Simulation summary

chalcopyrite silver indium telluride, -2.4% (100) biaxial strain; r2SCAN+SOC; volume 33.5 Å³ per atom; vs observed: unstrained AgInTe2 (I-42d): volume 33.02 Å³/atom (diffraction)
KLaTl2I6 (R3); DFT (r2SCAN); volume 49.4 Å³ per atom
MoW2S4Se2 (P-6m2); r2SCAN+D3(BJ); volume 19.3 Å³ per atom
Co4Sc2BCSi2 (Amm2); DFT (r2SCAN); volume 11.3 Å³ per atom
AlTa3C2 (P63/mmc), under an applied pressure of 16 GPa; hybrid DFT (HSE06); volume 12.4 Å³ per atom; vs observed: AlTa3C2 (P63/mmc) at ambient pressure: volume 13.18 Å³/atom (293 K, diffraction)
orthorhombic cesium lead bromide, +0.8% uniaxial strain parallel to [001]; PET-OMat-S (machine-learned potential); volume 40.6 Å³ per atom; vs observed: unstrained CsPbBr3 (Pnma): volume 39.83 Å³/atom (diffraction)
LiO8 (Cm), under an applied pressure of 3 GPa; DFT (PBEsol); volume 9.6 Å³ per atom
ZrSrAs2O8 (C2/m); PBE0+SOC; volume 15.2 Å³ per atom